First-principles data

Formula; Symmetry; Case; Method; Remark; Result; experimental value
RbYSSe; R3m; -; revPBE0; -; calculated E_g^dir 4.542 eV; -
ScAgSe2; P-421m; -; r2SCAN meta-GGA; doubtful; electron effective mass 1.01 m0; -
SrRhAs; P63/mmc; -; DFT-LDA; without LO-TO splitting; highest phonon wavenumber at q = 0 (without LO–TO splitting) 264 cm-1; -
SrErIr4; F-43m; -; r2SCAN meta-GGA; -; formation enthalpy -0.59 eV per atom; -
CdI2-type silicon(IV) sulfide; -; under 4.5 GPa; HSE06+D3(BJ); -; calculated E_gap 2.00 eV; -
HP-Bi2O3; P31c; -1.6% biaxial strain in the (0001) plane; r²SCAN0+SOC; -; calculated E_gap 3.68 eV; Bi2O3 (phase not stated): band gap 2.8 eV (n-type electrode)
ordered WSe1.5Te0.5; P-6m2; -; DFT (PBEsol); doubtful: it includes the strain energy of another functional's geometry; formation enthalpy -0.40 eV per atom; -
Nb3ZnPt4; I4/mmm; -; PET-OMat-S (machine-learned potential); -; bulk modulus K 207 GPa; -
β-germanium monotelluride; -; -; SCAN; -; volume per atom 26.0 Å³ per atom; volume 27.16 Å³/atom (diffraction)
Ca2AuAs; Fm-3m; -; vdW-DF; -; formation enthalpy -1.10 eV per atom; -
ZrNi3B; Pm-3m; -; GAM; -; bulk modulus K 189 GPa; -
Hf4Pd; I4/mmm; in the unit cell of Ti4Pd; r2SCAN meta-GGA; -; "mean nearest-neighbour (NN) spacing 2.753 Å; avg. NN distance at the Hf site (14 neighbors) 2.981 Å"; -
BaCa; Fd-3m; on the lattice of BaSr; WC; -; average DOS within approximately ±0.2 eV of the Fermi level 1.638 states/eV per atom; -
AlB2N3; I-4m2; +1% biaxial strain in the (001) plane; r2SCAN meta-GGA; without LO-TO splitting; highest phonon wavenumber at q = 0 (without LO–TO splitting) 1111 cm-1; -
Zr2CuAl2; P4/mbm; on the lattice of Zr2AuAl2; r2SCAN meta-GGA; -; "mean nearest-neighbour (NN) spacing 2.655 Å; avg. NN distance at the Cu site (4 neighbors) 2.543 Å"; -
delafossite ScCuO2; R-3m; -; DFT (PBEsol); without LO-TO splitting; highest phonon wavenumber at q = 0 (without LO–TO splitting) 693 cm-1; -